Simulation summary

With LDA, we obtain for a sheet of MoSeTe (P63mc) (1 layer) (remark: doubtful) an electron affinity χ of 4.33 eV.

Calculations on the neutral Al self-interstitial in scandium aluminum carbide ScAl₃C₃ (P6₃/mmc, #194) (relative to the pure elements, supercell of 42 atoms) with PBEsol (remark: doubtful) yield a defect formation energy of 3.40 eV.

With revPBE+D3(BJ), we obtain for the neutral Si self-interstitial in ZnSiN₂ (P3m1, #156) (36-atom supercell, -0.75% in-plane biaxial strain, (0001)-oriented in the ordered crystal's frame, pure-element reservoirs) (remark: doubtful: it includes the strain energy of another functional's geometry) a defect formation energy of 3.27 eV.

With PBE, we obtain for the molybdenum tantalum niobium oxide Mo₂TaNbO₈ (Cmm2, #35) a density of states within about 0.4 eV of the Fermi energy of 0.414 states/eV per atom and an enthalpy of mixing ΔH_mix from the P4̄21m end members MoTaO₄ and MoNbO₄ of -2.236 meV atom⁻¹.

Calculations on a neutral Ta-on-Si antisite (next to 3 Mo, 5 Si and 2 Ta) in tantalum tungsten molybdenum silicide TaWMoSi₆ (Cm, #8) (relative to the pure elements, supercell of 27 atoms) with r²SCAN yield a defect formation energy of 2.04 eV.

With PBE0@PBE, we obtain for a sheet of SnSSe (C2/m) (1 layer) an electron affinity χ of 4.63 eV.

Calculations on intermetallic Co₅Pd₂ (C2/m, #12) with LDA yield a total magnetic moment per atom of 1.28 Bohr magnetons per atom.

With r²SCAN, we obtain for Cd₂SSe (Cm, #8) a lattice parameter a of 15.69 Å, a b lattice parameter of 4.256 Å, a lattice constant c of 7.366 Å, a ρ_calc of 5.135 g cm⁻³, a mean nearest-neighbour (NN) spacing of 2.579 Å and a lattice angle β of the conventional cell of 118.0 °.

Calculations on a (111)-oriented vacancy-ordered double perovskite Cs₂HfCl₆ surface (17.8-Å-thick slab) with HSE06@PBE yield a computed band-gap energy of 5.82 eV. Experiment gives bulk Cs2HfCl6 (Fm-3m) an optical gap of 5.6 eV (powder, photoluminescence excitation maximum of the intrinsic 375 nm emission).

With optB88-vdW, we obtain for a 2D sheet of 1T-TaS₂ (3-layer) a density of states within about 0.2 eV of the Fermi energy of 0.519 states/eV per atom.

With r²SCAN, we obtain for a (010)-oriented Cd₃SSe₂ surface (Imm2, #44) (6.4-Å-thick slab) (remark: doubtful: it includes the strain energy of another functional's geometry) a specific surface energy of 0.40 J m⁻².

Calculations on a (010)-oriented β-PtI₂ surface (12.8-Å-thick slab) with PBEsol yield a mean nearest-neighbour (NN) spacing of 2.578 Å, a film thickness measured between the outermost atomic centers of 10.80 Å and a min. internuclear distance of 2.525 Å.

With LDA, we obtain for As substituting for O (site 1 of 2) in GeHfO4 (P63mc) (1 in 24) a net magnetic moment of the simulation cell (spin only) of 1 Bohr magnetons and a maximum local spin moment of 0.831 Bohr magnetons.

With PBEsol, we obtain for a neutral As-on-Ga antisite (site 3 of 5) in gallium aluminum arsenide Ga₅AlAs₆ (P1, #1) (periodic cell with 24 atoms) an average outward displacement of the defect's nearest neighbors of 0.084 Å and a maximum atomic displacement in the host lattice of 0.123 Å.

With PET-OMat-S+D3(BJ) (machine-learned potential), we obtain for a neutral Zr-on-Hf antisite in hafnium zirconium tin sulfide Hf₂Zr₂SnS₁₀ (P3̄m1, #164) (relative to the pure elements, supercell of 45 atoms) a defect formation energy of 0.11 eV.

Calculations on a (0001)-oriented intermetallic Ag₂In₃ surface (P3̄m1, #164) (11.7-Å-thick slab) with LDA (remark: doubtful: it includes the strain energy of another functional's geometry) yield a specific surface energy of 0.66 J m⁻².

Calculations on a (101̄0)-oriented surface of zirconium titanium nitride ZrTi₂N₃ (P3̄m1, #164) (10.6-Å-thick slab) with WC yield a workfunction of 3.98 eV.

Calculations on the (11-20) surface of InGaZnO4 (R3m) (8.2 Å film) with PBEsol yield an electron affinity χ of 4.67 eV.

Calculations on a neutral N interstitial defect in β-MoB₂ (periodic cell with 24 atoms) with PBEsol yield a density of states within about 0.4 eV of the Fermi energy of 0.220 states/eV per atom.

Calculations on the platinum telluride PtTe (R3̄m, #166) with PBE yield an E_form of -0.35 eV atom⁻¹.

With r²SCAN, we obtain for the neutral Ge vacancy (next to 1 Ge and 3 Si) in Ge₂Si (P3m1, #156) (periodic cell with 24 atoms) (remark: doubtful) a net magnetic moment of the simulation cell (spin only) of 0.435 Bohr magnetons and a maximum local spin moment of 0.149 Bohr magnetons.

Calculations on the (001) surface of W2MoSi6 (C222) (19.9 Å film) with PBE yield a mean nearest-neighbour (NN) spacing of 2.526 Å, a film thickness measured between the outermost atomic centers of 17.81 Å and a min. internuclear distance of 2.439 Å.

Calculations on the calcium tin lead oxide Ca₄SnPbO₈ (P2/m, #10) with PBEsol (remark: doubtful) yield a directionally averaged hole effective mass (harmonic mean) of 2.398 m_0.

Calculations on InGaSbP (R3m, #160) with SevenNet-l3i5 (machine-learned potential) yield an elastic modulus C44 of 22.02 GPa, a Poisson's ratio (Hill) of 0.263, an isotropic aggregate V_P of 3.939 km s⁻¹, a v_t (polycrystal) of 2.235 km s⁻¹ and a Debye temperature from elastic wave velocities of 243.4 K.

With r²SCAN, we obtain for the yttrium lutetium tantalum oxide YLuTa₂O₈ (P2, #3) (remark: doubtful: it includes the strain energy of another functional's geometry) an enthalpy of mixing ΔH_mix from the P2/c end members YTaO₄ and LuTaO₄ of 0.658 meV atom⁻¹.

Calculations on C incorporated on the N sublattice (4-fold site) in MgSiN₂ (R3m, #160) (12.5% C-doped) with PBEsol yield a lattice parameter a of 3.072 Å, a lattice constant c of 16.18 Å, a ⟨d_NN⟩ at the dopant site of 1.721 Å and a lattice volume change on a per-atom basis of 1.530 %.

With r²SCAN, we obtain for In₄NAs₂Sb (Pmm2, #25) a lattice parameter a of 4.205 Å, a b lattice parameter of 4.225 Å and a lattice constant c of 11.76 Å.

Calculations on the neutral Fe vacancy (site 1 of 3) in indium iron oxide InFe₃O₆ (R3, #146) (periodic cell with 40 atoms) with PBEsol yield an average outward displacement of the defect's nearest neighbors of 0.128 Å and a maximum atomic displacement in the host lattice of 0.296 Å.

Calculations on Si₃GeSn₂ (P3m1, #156) with SevenNet-0 (machine-learned potential) yield a volume per atom of 25.6 Å^3/atom.

With PBE, we obtain for NaCuCl2 (P3m1) (remark: without LO-TO splitting) a highest optical phonon frequency at Γ of 222 cm^-1.

With PET-MAD-S 1.6 (machine-learned potential), we obtain for a (101̄0)-oriented surface of tin lead sulfide Sn₂PbS₃ (P3̄m1, #164) (7.2-Å-thick slab) a specific surface energy of 0.25 J m⁻².

Calculations on the neutral Ti vacancy (site 1 of 7) in hafnium titanium silicide HfTi₇Si₈ (Pm, #6) (periodic cell with 32 atoms) with r²SCAN yield an average outward displacement of the defect's nearest neighbors of -0.058 Å and a maximum atomic displacement in the host lattice of 0.111 Å.